Simulation summary

MgAg2Cu [Fm-3m], (110) surface, 8.9 Å film by HSE06 => calculated energy gap 0.0 eV
YVO$_3$ [Pnma, #62] by HSE06 => calculated energy gap 2.4 eV; vs measured: band gap 1.5 eV (orthorhombic perovskite, G-type spin and C-type orbital order, single crystal, 10 K, reflectivity with Kramers-Kronig analysis)
Zr$_3$NbS$_8$ [R-3m, #166], atomically thin sheet, 1 layer by HSE12s => calculated energy gap 0.0 eV
FrAuSe [Cmcm, #63], (100) face, 10.9 Å film by HSE06 => calculated energy gap 2.3 eV
YScCSe [R3m, #160], (11-20) face, 3.6 Å film by HSE06 => calculated energy gap 2.0 eV
ordered ZrFe$_4$Si$_{0.5}$Ge$_{1.5}$ [Amm2, #38] by HSE06 => calculated energy gap 0.0 eV
ScZr$_3$Cu$_4$ [P4/mmm, #123], (110) face, 4.5 Å film by optB88-vdW => calculated energy gap 0.0 eV
GaVO4 [Cmcm] by HSE06 => calculated energy gap 4.9 eV